{"compound": "HfZrZn", "system": "(110) film, about 9 Å thick, with Mg for the outermost Zn", "method": "RPBE", "N(E) within ~0.2 eV of EF [states/eV per atom]": 1.050}
{"compound": "Mo6C5", "space_group": "C2/m", "system": "(110)-oriented surface, 8.8 Å thick", "method": "PBEsol", "N(E) within ~0.2 eV of EF [states/eV per atom]": 0.468}
{"compound": "IrPd2NiGe2", "space_group": "P21/m", "system": "(010) surface, 3.8 Å film", "method": "PBE", "N(E) within ~0.2 eV of EF [states/eV per atom]": 0.747}
{"compound": "C11b Cr2Al", "space_group": "I4/mmm", "system": "(110) surface, 6.2 Å film", "method": "PBEsol", "remark": "doubtful", "N(E) within ~0.2 eV of EF [states/eV per atom]": 0.833}
{"compound": "Ta6CN5", "space_group": "Amm2", "system": "(010) surface, 4.6 Å film", "method": "PBE", "N(E) within ~0.2 eV of EF [states/eV per atom]": 1.028}
{"compound": "GaIn2Te4", "space_group": "P3m1", "system": "two-dimensional structure, 1 ML", "method": "LDA", "N(E) within ~0.2 eV of EF [states/eV per atom]": 0.500}
{"compound": "B11 CuTi", "system": "(001)-oriented surface, 5.9 Å thick", "method": "PBE", "N(E) within ~0.2 eV of EF [states/eV per atom]": 2.341}
{"compound": "NiCoGeSi", "space_group": "Pmn21", "system": "(010)-oriented surface, 10.6 Å thick", "method": "PBE", "N(E) within ~0.2 eV of EF [states/eV per atom]": 0.789}
{"compound": "Pt2CdZn", "space_group": "P4/mmm", "system": "(110) surface, 8.2 Å film", "method": "r2SCAN", "N(E) within ~0.2 eV of EF [states/eV per atom]": 0.323}
{"compound": "calcium diazenide", "space_group": "I4/mmm", "system": "(100)-oriented surface, 7.1 Å thick", "method": "PBEsol", "N(E) within ~0.2 eV of EF [states/eV per atom]": 0.400}
{"compound": "ZrHf", "space_group": "P-6m2", "system": "(11-20)-oriented surface, 8.0 Å thick", "method": "PBE", "remark": "doubtful", "N(E) within ~0.2 eV of EF [states/eV per atom]": 0.940}
{"compound": "L11 PtCo", "experiment": "PtCo (P4/mmm): ordered moment 1.7 μB (for Co, on a powder)", "method": "LDA", "N(E) within ~0.2 eV of EF [states/eV per atom]": 1.078, "average vF [10⁵ m/s]": 3.891, "spin polarisation in the vicinity of the Fermi level [%]": -62.51, "maximum local spin moment [μ_B]": 1.784}